Calculated properties

CdI3 [C2], +0.8% biaxial strain in the (100) plane / HSE06 / threshold energy for strong absorption (10 per micrometer): 3.113 eV / reflectance (589 nm): 15.60 % / optical constant n at 589 nm: 2.306 / imaginary refractive index (589 nm): 0.000 / optical constant n at 193 nm: 1.898 / imaginary refractive index (193 nm): 0.591
americium phosphide (AmP) [Fm-3m] / MS-B86bl / atomic volume: 22.9 Å³ per atom; vs measured: volume 23.29 Å³/atom (diffraction)
C34H42N6NiS4 [P-1], at 0.5 GPa / LDA (remark: doubtful: the cell isn't fully relaxed) / computed E_gap: 0.55 eV
Mn2IrCo2PdGa2 [P-4m2] / PET-OMat-S (machine-learned potential) / frequency of the lowest Γ-point optical mode (negative values denote imaginary frequencies): 84.07 cm^-1
Hf4FeCuP2 (hafnium iron copper phosphide) [Pm], uniaxial [001] strain of +1% / AM05 / electronic DOS in a window of about ±0.2 eV centered on the Fermi energy: 0.628 states/eV per atom
zirconium triselenide (ZrSe3) [Cmcm], at p = 1 GPa / SCAN+rVV10 / computed direct band gap: 0.753 eV
Sr4PBiSe [I4mm] / r2SCAN / direction-averaged hole mass mh (harmonic mean): 0.479 m₀
Mn-Cu-Ag-Ga compound Mn4CuAgGa2 [Pm] / PET-OMat-S (machine-learned potential) (remark: without LO-TO splitting) / ω_max(Γ): 355 cm^-1
hexagonal Mg2Ni / optB88-vdW / electronic DOS in a window of about ±0.4 eV centered on the Fermi energy: 0.491 states/eV per atom
Sc2SSe2 [R3m] / r²SCAN+D3(BJ) / E_f: -2.01 eV/atom
Sr2Cu2ZnO2S2 [I4/mmm] / r²SCAN0 / computed E_gap: 3.36 eV; vs measured: band gap 2.7 eV
FeS2I [C2/m], (001) biaxial strain, ε = +1.5% / HSE06 / maximum spin magnetic moment on a single atom: 1.230 μB
calcium selenite (CaSeO3) [P21/c], (010) biaxial strain, ε = +0.75% / r2SCAN / E(ε) − E(0): 0.399 meV per atom / mean in-plane stress σ∥ (positive = tensile): 0.914 GPa
Ti-Ta-Fe compound Ti5TaFe6 [Immm] / SevenNet-l3i5 (machine-learned potential) / E_f: -0.43 eV/atom
Cu8Ga [I4/mmm] / WC / electronic DOS in a window of about ±0.2 eV centered on the Fermi energy: 0.322 states/eV per atom
Zr2NiGeSi [C2/m] / SevenNet-l3i5 (machine-learned potential) / bulk modulus: 150 GPa